Simulation summary

formula	symmetry	case	theory	volume per atom [Å3/atom]	measured
hexagonal Ti3IrAgIn3 intermetallic	P-6	-	DFT-LDA	17.5	-
hexagonal MgSn5 intermetallic	P-62m	uniaxial [0001] strain of +1.5%	GGA-PBEsol	25.5	-
tetragonal Zr4TiNb3Ge4 (zirconium titanium niobium germanide)	I-42m	-	MACE-MPA-0 (machine-learned potential)	18.6	-
tetragonal Mg2AuIn intermetallic	P4/mmm	-	r2SCAN meta-GGA	19.6	-
trigonal Ta2HfSiC4	P3m1	-	OFR2	13.6	-
cubic KLaSi2O6	Fm-3m	-	HSE06 hybrid DFT	9.7	-
Sn4Ge2SeTe5	P3m1	-	GGA-PBEsol	28.6	-
tetragonal YAlO2S	P4mm	-	HSE06 hybrid DFT	14.5	-
orthorhombic InGa2AlSb4 (indium gallium aluminum antimonide)	Amm2	-3% (100) biaxial strain	HSE06 hybrid DFT	29.3	-
hexagonal ordered Sn0.5Ge0.5	P6_3mc	uniaxial [0001] strain of -0.5%	PET-OMAD-S (machine-learned potential)	28.4	-
BCl3	P63/m	-	rVV10	24.6	volume 26.21 Å³/atom (diffraction)
hexagonal TiZn2 intermetallic	P-62m	-	r2SCAN meta-GGA	14.8	TiZn2 (P63/mmc): volume 15.19 Å³/atom (diffraction)